Calculated properties

- omeiite (As2Os): PBE cell volume per atom 18 Å^3/atom; vs measured: volume 16.66 Å³/atom (298 K, diffraction)